Computed values

| Crystal | Space group | Case | Theory | Atomic volume [Å³/atom] | experiment |
|---|---|---|---|---|---|
| HfO2 | Pca21, No. 29 | +1% biaxial strain in the (001) plane | SevenNet-0 (machine-learned potential) | 11.4 | unstrained HfO2 (P21/c): volume 11.53 Å³/atom (diffraction) |
| SnCdF4 | R-3m, No. 166 | - | PBE | 15.3 | - |
| LaPdGa2 | Cmmm, No. 65 | -1% uniaxial strain along [001] | MACE-MPA-0 (machine-learned potential) | 21.6 | - |
| YGaAl2O6 | Cm, No. 8 | - | PBEsol | 11.2 | - |
| Ta2AlGe | Immm, No. 71 | - | PET-OMAD-S (machine-learned potential) | 16.4 | - |
| H2CdO2 | Cm, No. 8 | - | PBEsol | 9.8 | volume 9.85 Å³/atom (diffraction) |
| wurtzite GaN | P63mc | at 3 GPa | Stillinger-Weber (force field) | 11.3 | GaN (P63mc) at ambient pressure: volume 11.52 Å³/atom (diffraction) |
| TaZrCN | P3m1, No. 156 | - | PET-OMat-S (machine-learned potential) | 12.1 | - |
| RuNiAl3 | I4mm, No. 107 | at 7.5 GPa | PET-OMat-S (machine-learned potential) | 12.8 | - |
| hexagonal diamond Si | - | +4.5% biaxial strain in the (0001) plane | LDA | 21.5 | unstrained Si (Fd-3m): volume 20.02 Å³/atom (298 K, diffraction) |
| LaCu3Pt2 | P6/mmm, No. 191 | - | PET-OMat-S (machine-learned potential) | 17.2 | - |
| MgNiGa4 | I4/mcm | - | PBE | 17.0 | - |
| MgSr2TeO6 | P4/mmm | P4/mmm order with 33% unlike pairs | r²SCAN | 12.9 | - |
| Mo2Pt4NiSi5 | Pm | +1% uniaxial strain along [001] | PBEsol | 14.5 | - |
| In10GaGe | C2, No. 5 | - | PBE | 26.3 | - |
| Pb2HfSnO6 | Pmm2, No. 25 | -0.8% uniaxial strain along [100] | PBEsol | 13.8 | - |
| HoFe2Ga3 | Cmcm, No. 63 | - | PBE | 16.2 | - |
| hcp Cu | P63/mmc, No. 194 | - | GFN1-xTB (tight binding) | 14.0 | Cu (Fm-3m): volume 11.81 Å³/atom (diffraction) |
| Ti | Im-3m | - | r²SCAN | 17.2 | volume 17.68 Å³/atom (298 K, diffraction) |
| ordered In0.5Al1.5O3 | R-3, No. 148 | R-3 order with 12% unlike pairs | MACE-MPA-0 (machine-learned potential) | 9.8 | - |
| Ba2SrTi3O9 | P4/mmm, No. 123 | -1.5% uniaxial strain along [100] | PBEsol | 12.2 | - |
| Li2TaNbO6 | P4/mmm, No. 123 | - | MACE-MPA-0 (machine-learned potential) | 12.6 | - |
| Li2BiSbO6 | P4/m, No. 83 | - | PET-MAD-S 1.6 (machine-learned potential) | 11.9 | - |
| CdHgSeTe | P3m1, No. 156 | -2% biaxial strain in the (0001) plane | SevenNet-l3i5 (machine-learned potential) | 32.8 | - |